{"formula": "Mo6TaTi", "sg": "Amm2, no. 38", "xc": "SG4", "atomic volume [Å³ per atom]": 15.6}
{"formula": "Ta2MgC", "sg": "R-3m, no. 166", "xc": "HSEsol", "atomic volume [Å³ per atom]": 15.4}
{"formula": "SnHfO4", "sg": "P2/c, no. 13", "xc": "DFT-PBEsol", "atomic volume [Å³ per atom]": 13.9}
{"formula": "SnHg4S4Te", "sg": "R3m, no. 160", "xc": "PET-OMat-S (machine-learned potential)", "atomic volume [Å³ per atom]": 23.7}
{"formula": "HgGaAlS3Se", "sg": "P1", "case": "-2% biaxial strain in the (010) plane", "xc": "DFT (LDA)", "atomic volume [Å³ per atom]": 21.7}
{"formula": "AlGa2InN2As2", "sg": "Pm, no. 6", "xc": "PET-MAD-S 1.6 (machine-learned potential)", "atomic volume [Å³ per atom]": 17.4}
{"formula": "VAlO4", "sg": "F-43m, no. 216", "case": "P = 3 GPa", "xc": "LDA+U", "atomic volume [Å³ per atom]": 20.4}
{"formula": "HfTi2CuAu2Al3", "sg": "Amm2", "xc": "DFT-PBEsol", "atomic volume [Å³ per atom]": 16.4}
{"formula": "SnCaSr2O", "sg": "P4/mmm, no. 123", "xc": "DFT (LDA)", "atomic volume [Å³ per atom]": 23.9}
{"formula": "Zn4Hg2S5Se", "sg": "R3m, no. 160", "case": "(0001) plane strained biaxially by +1%", "xc": "DFT-HSE06", "atomic volume [Å³ per atom]": 22.7}
{"formula": "Pd6TeSe3", "sg": "R3, no. 146", "xc": "DFT-PBEsol", "atomic volume [Å³ per atom]": 18.9}
{"formula": "In2NP", "sg": "P3m1, no. 156", "case": "(0001) plane strained biaxially by +0.75%", "xc": "HSEsol", "atomic volume [Å³ per atom]": 19.9}
{"formula": "AuAg2", "sg": "I4/mmm, no. 139", "xc": "EAM (force field)", "atomic volume [Å³ per atom]": 16.9}
{"formula": "Zn2HgMg2S5", "sg": "I-4m2, no. 119", "case": "P = 1.5 GPa", "xc": "DFT (LDA)", "atomic volume [Å³ per atom]": 20.6}
{"formula": "KRb3H4", "sg": "Pm-3m, no. 221", "xc": "MS1", "atomic volume [Å³ per atom]": 26.9}
{"formula": "Al2PAs", "sg": "P-4m2, no. 115", "xc": "GFN1-xTB (tight binding)", "atomic volume [Å³ per atom]": 21.4}
{"formula": "CoB2", "sg": "Pmmn", "xc": "PET-OMat-S (machine-learned potential)", "atomic volume [Å³ per atom]": 7.7}
{"formula": "La2Si3", "sg": "Imm2", "xc": "DFT (LDA)", "atomic volume [Å³ per atom]": 24.0}
{"formula": "GaInAs2", "sg": "P3m1, no. 156", "xc": "mBEEF", "atomic volume [Å³ per atom]": 25.9}
{"formula": "epsilon-Fe", "case": "(11-20) plane strained biaxially by +1.5%", "expt.": "unstrained Fe (Im-3m): volume = 11.77 Å³/atom (300 K, diffraction)", "xc": "r²SCAN-L", "atomic volume [Å³ per atom]": 10.2}
{"formula": "In2Al5As4Bi3", "sg": "R3m, no. 160", "case": "uniaxial [1-100] strain of +0.8%", "xc": "DFT-PBEsol", "atomic volume [Å³ per atom]": 28.1}
{"formula": "Bi3GaIn2", "sg": "Cm, no. 8", "xc": "DFT-r2SCAN", "atomic volume [Å³ per atom]": 28.8}
{"formula": "SnIn2ZnN4", "sg": "I-4, no. 82", "xc": "DFT-PBEsol", "atomic volume [Å³ per atom]": 14.4}
{"formula": "Co2Sn3", "sg": "P-3m1", "xc": "DFT-r2SCAN", "atomic volume [Å³ per atom]": 17.5}
{"formula": "GaLiSTe", "sg": "Cc, no. 9", "xc": "DFT-PBEsol", "atomic volume [Å³ per atom]": 24.1}
{"formula": "NiV", "sg": "P21/m, no. 11", "case": "uniaxial [010] strain of -1.6%", "xc": "OFR2", "atomic volume [Å³ per atom]": 11.5}
{"formula": "CsNO2", "sg": "Cm, no. 8", "xc": "DFT-PBEsol", "atomic volume [Å³ per atom]": 23.8}
{"formula": "CdZnSe2", "sg": "P-4m2, no. 115", "xc": "DFT-PBEsol", "atomic volume [Å³ per atom]": 25.2}
{"formula": "In4AlGaP2Sb4", "sg": "P1", "xc": "DFT-PBEsol", "atomic volume [Å³ per atom]": 29.3}
{"formula": "enargite (Cu3AsS4)", "expt.": "volume = 18.37 Å³/atom (diffraction)", "xc": "DFT-PBEsol", "atomic volume [Å³ per atom]": 17.7}
{"formula": "Zn3HgCdS5", "sg": "Imm2, no. 44", "xc": "DFT-PBEsol", "atomic volume [Å³ per atom]": 21.4}
{"formula": "InAlN2", "sg": "P-4m2, no. 115", "xc": "SCAN+rVV10", "atomic volume [Å³ per atom]": 12.7}